Calculated properties

Calculations on CuMg2GaS4 (I-4) with r²SCAN+rVV10 yield an average volume per atom of 20.4 Å3/atom.
Calculations on Cs₂NiO₂ (I4/mmm) with PBE yield a magnetization M of 0.00 μB per atom.
Calculations on SnNb₃S₆ (P6₃22) with r²SCAN+rVV10 yield a calculated density of 4.67 g cm⁻³, a formation energy with respect to competing phases of -21 meV atom⁻¹, a cohesive energy (E_coh) of 5.42 eV per atom and a total density of states (TDOS) at EF of 0.29 per eV per atom. Experiment gives SnNb3S6 (hexagonal, Sn-intercalated NbS2) a density of 4.707 g/cm³ (calculated from X-ray cell).
With r²SCAN, we obtain for VMnOsGe (F4̄3m) a bulk modulus B0 of 189 GPa.
With r²SCAN+U, we obtain for Mn₂HF₃ (Cc) a calculated direct band gap of 3.39 eV.
With r²SCAN+rVV10, we obtain for TiBe2ZnGe2 (P4mm) a ΔHf of -0.03 eV per atom.
Calculations on Mn5Si3-type Zr₅Si₃ with r²SCAN yield an average volume per atom of 19.3 Å3/atom. When it is measured, the volume is 18.71 Å³/atom (diffraction).
Calculations on Ba₃Mg₂(CO₃)₄(C₂O₄) (C2) with PBE0 yield a magnetization M of 0.00 μB per atom.
Calculations on Cs3Sn2I2Cl5 (I4/mmm) with HSE06 yield an average volume per atom of 40.0 Å3/atom.
Calculations on CsAuS₃ (C2/c) with r²SCAN+rVV10 yield a bulk modulus B0 of 18 GPa.
With r²SCAN+rVV10, we obtain for Cu₃SbI₆ (P31m) an average volume per atom of 32.5 Å3/atom.
Calculations on SrNi₃O₆ (C2/m) with r²SCAN+rVV10 yield a magnetization M of 0.00 μB per atom.
Calculations on W₂CrReB₄ (Pmm2) (NSP calculation) with r²SCAN yield a ΔHf of -0.32 eV per atom.
Calculations on Tl₂CuO₄ (Cmce) with r²SCAN yield a ΔHf of -0.68 eV per atom.
With HSE06, we obtain for Cs₂GeI₄ (Fmm2) a calculated band gap Eg of 1.41 eV.
With r²SCAN, we obtain for LuVH4 (P4/mmm) an average volume per atom of 8.4 Å3/atom.
With r²SCAN, we obtain for HfNF (P4/nmm) a ΔHf of -2.70 eV per atom.
With r²SCAN+rVV10, we obtain for Cs₂LiBiF₆ (Fm3̄m) an average volume per atom of 17.2 Å3/atom.
With r²SCAN, we obtain for AcCoO₃ (R3̄c) a ΔHf of -2.53 eV per atom.
With r²SCAN, we obtain for NaMn₂HO₂ (Imm2) a calculated band gap Eg of 1.93 eV.
Calculations on Mn₂CoGa (R3̄m) with PBE yield an average volume per atom of 12.2 Å3/atom.
With r²SCAN+U, we obtain for cobalt fluorosilicate (P312) a maximum local moment m_max of 2.68 μB, a saturation magnetisation μ_0M_s of 0.00 T and an energetic preference for ferromagnetism over the lowest-lying alternative ordering of -1 meV per magnetic atom.
Calculations on Ba₃Au (P6₃/mcm) (species: InSb) with r²SCAN yield a first-step gravimetric InSb capacity of 9.2 %.
With r²SCAN, we obtain for SiOBr2 (P-4) a calculated density of 2.58 g cm⁻³, a formation energy with respect to competing phases of 37 meV atom⁻¹ and a cohesive energy (E_coh) of 4.21 eV per atom.